Task: estimate the r2SCAN+D3(BJ) result for trigonal Sc3TeS2 (space group P-3m1, #164) (-2.25% (0001) biaxial strain).
Answer: lattice parameter a 3.674 Å, lattice parameter c 22.25 Å, crystallographic density D_x 4.171 g cm⁻³, avg. NN distance r_NN 2.656 Å, minimum first-shell coordination distance d_min of Te 2.860 Å and maximum distance from Te to its first-shell neighbors 2.946 Å

Q: What does r2SCAN give for monoclinic Li2CdSiS2Se2 (space group Cc, #9)?
A: The lattice parameter a is 11.23 Å, the b-axis length is 7.940 Å, the lattice parameter c is 7.940 Å, the crystallographic density D_x is 3.531 g cm⁻³, the avg. NN distance r_NN is 2.296 Å and the conventional unit cell angle β is 90.65 degrees.

Q: What does PBEsol give for orthorhombic Mn3Ir4Ga (space group Pmmm, #47) (-1.6% (001) biaxial strain) (remark: doubtful)?
A: The lattice parameter a is 3.507 Å, the b-axis length is 3.787 Å, the lattice parameter c is 7.815 Å, the crystallographic density D_x is 16.05 g cm⁻³, the avg. NN distance r_NN is 2.578 Å and the minimum first-shell coordination distance d_min of Ga is 2.581 Å.

Task: estimate the HSE06 result for Cu2TiSe2Te (space group Imm2) (-3% biaxial strain in the (001) plane).
Answer: lattice parameter a 3.978 Å, b-axis length 11.45 Å, lattice parameter c 6.106 Å, crystallographic density D_x 5.499 g cm⁻³, avg. NN distance r_NN 2.416 Å and minimum first-shell coordination distance d_min of Cu 2.410 Å

Q: What does r2SCAN give for hexagonal Ca2PdCuP2 (space group P-6m2, #187) (+2% (0001) biaxial strain)?
A: The lattice parameter a is 4.115 Å, the lattice parameter c is 8.080 Å, the crystallographic density D_x is 4.373 g cm⁻³, the avg. NN distance r_NN is 2.621 Å, the minimum first-shell coordination distance d_min of P is 2.376 Å and the maximum distance from P to its first-shell neighbors is 2.376 Å.

Q: What does r2SCAN give for orthorhombic Fe6Al2SnPb3 (space group Imm2, #44) (pressure: 9 GPa)?
A: The lattice parameter a is 5.087 Å, the b-axis length is 8.996 Å, the lattice parameter c is 8.806 Å, the crystallographic density D_x is 9.308 g cm⁻³, the avg. NN distance r_NN is 2.572 Å and the average distance from the Al site to its 6 nearest neighbors is 2.543 Å.

Q: What does r2SCAN give for hexagonal yttrium disilicide (space group P6/mmm, #191) (ε_[0001] = -2%, uniaxial)?
A: The lattice parameter a is 4.097 Å, the lattice parameter c is 3.902 Å, the crystallographic density D_x is 4.247 g cm⁻³, the avg. NN distance r_NN is 2.599 Å, the minimum first-shell coordination distance d_min of Y is 3.066 Å and the maximum distance from Y to its first-shell neighbors is 3.066 Å.
Experimentally, unstrained YSi2 (P6/mmm) has a = 3.85, c = 4.14 Å (diffraction). Experimentally, unstrained YSi2 (hexagonal, P6/mmm) has a density of 4.265 g/cm³ (X-ray).

Task: estimate the PBE+U result for ScV3CoO8 (space group Cc).
Answer: lattice parameter a 5.945 Å, b-axis length 10.39 Å, lattice parameter c 9.627 Å and conventional unit cell angle β 90.60 degrees

Task: estimate the HSE06+D3 result for tetragonal germanium tetrabromide (space group I-42m, #121) (pressure: 4.5 GPa).
Answer: lattice parameter a 5.165 Å, lattice parameter c 10.22 Å, crystallographic density D_x 4.777 g cm⁻³, avg. NN distance r_NN 2.259 Å, minimum first-shell coordination distance d_min of Br 2.259 Å and maximum distance from Br to its first-shell neighbors 2.259 Å

Q: What does PBEsol give for monoclinic In2SeS (space group P2/m, #10)?
A: The lattice parameter a is 4.410 Å, the b-axis length is 4.028 Å, the lattice parameter c is 10.87 Å, the crystallographic density D_x is 5.859 g cm⁻³, the avg. NN distance r_NN is 2.566 Å and the conventional unit cell angle β is 90.68 degrees.

Task: estimate the r2SCAN result for orthorhombic La4GeSi3 (space group Pmm2, #25) (-1.5% (001) biaxial strain).
Answer: lattice parameter a 3.965 Å, b-axis length 4.542 Å, lattice parameter c 11.39 Å, crystallographic density D_x 5.767 g cm⁻³, avg. NN distance r_NN 2.828 Å and minimum first-shell coordination distance d_min of La 3.122 Å

Task: estimate the HSE06+D3 result for triclinic C10H4O2S4 (space group P-1, #2).
Answer: lattice parameter a 7.386 Å, b-axis length 8.217 Å, lattice parameter c 9.494 Å, crystallographic density D_x 1.763 g cm⁻³ and avg. NN distance r_NN 1.329 Å
Measurements on it find a = 7.263, b = 8.219, c = 9.422 Å (single crystal, 173 K, single-crystal X-ray diffraction, on the paper's own axes).

Q: What does PBE give for hexagonal LaCo3PtC (space group P6/mmm, #191)?
A: The lattice parameter a is 5.198 Å and the lattice parameter c is 6.921 Å.

Task: estimate the r2SCAN+D3(BJ) result for monoclinic NbPtS2Se2 (space group Pm, #6) (pressure: 1 GPa).
Answer: lattice parameter a 5.798 Å, b-axis length 3.503 Å, lattice parameter c 5.911 Å, crystallographic density D_x 7.055 g cm⁻³, avg. NN distance r_NN 2.454 Å and minimum first-shell coordination distance d_min of Pt 2.406 Å

Q: What does r2SCAN give for rhombohedral V5W2 (space group R-3m, #166)?
A: The lattice parameter a is 4.319 Å, the lattice parameter c is 18.17 Å, the crystallographic density D_x is 10.56 g cm⁻³ and the avg. NN distance r_NN is 2.556 Å.

Task: estimate the r2SCAN result for In3Al2As2Sb3 (space group R3m) (-1% biaxial strain in the (0001) plane).
Answer: lattice parameter a 4.340 Å, lattice parameter c 54.51 Å, crystallographic density D_x 5.118 g cm⁻³, avg. NN distance r_NN 2.650 Å, minimum first-shell coordination distance d_min of Sb 2.661 Å and maximum distance from Sb to its first-shell neighbors 2.803 Å

Q: What does rev-vdW-DF2 give for monoclinic CrPt3Te8 (space group C2/m, #12)?
A: The lattice parameter a is 10.80 Å, the b-axis length is 8.074 Å, the lattice parameter c is 8.825 Å, the crystallographic density D_x is 9.041 g cm⁻³, the avg. NN distance r_NN is 2.705 Å and the conventional unit cell angle β is 127.7 degrees.

Task: estimate the r2SCAN+D3(BJ) result for tetragonal Bi3Se3O2 (space group I4/mmm, #139) (pressure: 2 GPa).
Answer: lattice parameter a 3.993 Å, lattice parameter c 44.03 Å, crystallographic density D_x 8.477 g cm⁻³, avg. NN distance r_NN 2.480 Å, minimum first-shell coordination distance d_min of O 2.350 Å and maximum distance from O to its first-shell neighbors 2.352 Å

Task: estimate the r2SCAN+D3(BJ) result for C3H5NSe2 (space group P-1).
Answer: lattice parameter a 5.545 Å, b-axis length 6.792 Å, lattice parameter c 8.141 Å, crystallographic density D_x 2.511 g cm⁻³ and avg. NN distance r_NN 1.239 Å

Task: estimate the r2SCAN+D3(BJ) result for SiCl2F3I (space group Cmce) (at 2 GPa).
Answer: lattice parameter a 6.100 Å, b-axis length 8.185 Å, lattice parameter c 22.46 Å, crystallographic density D_x 3.351 g cm⁻³, avg. NN distance r_NN 1.953 Å and minimum first-shell coordination distance d_min of Cl 2.477 Å

Q: What does r2SCAN give for trigonal CoAuCuBi3 (space group P-3m1, #164) (-2.4% (11-20) biaxial strain)?
A: The lattice parameter a is 4.292 Å, the lattice parameter c is 15.68 Å, the crystallographic density D_x is 12.26 g cm⁻³, the avg. NN distance r_NN is 2.641 Å, the minimum first-shell coordination distance d_min of Co is 2.481 Å and the maximum distance from Co to its first-shell neighbors is 2.782 Å.

Task: estimate the r2SCAN+rVV10 result for monoclinic SnMoS2Se2 (space group Pm, #6) (pressure: 2 GPa).
Answer: lattice parameter a 5.593 Å, b-axis length 3.504 Å, lattice parameter c 6.615 Å, crystallographic density D_x 5.599 g cm⁻³, avg. NN distance r_NN 2.469 Å and minimum first-shell coordination distance d_min of S 2.277 Å

Task: estimate the PBEsol result for Hf3NbO8 (space group Cmmm).
Answer: lattice parameter a 7.085 Å, b-axis length 9.992 Å, lattice parameter c 3.540 Å, crystallographic density D_x 10.02 g cm⁻³ and avg. NN distance r_NN 2.159 Å

Task: estimate the r2SCAN result for monoclinic Zr2PdSi2 (space group C2/m, #12).
Answer: lattice parameter a 10.29 Å, b-axis length 3.943 Å, lattice parameter c 9.560 Å, crystallographic density D_x 6.707 g cm⁻³, avg. NN distance r_NN 2.536 Å and conventional unit cell angle β 118.2 degrees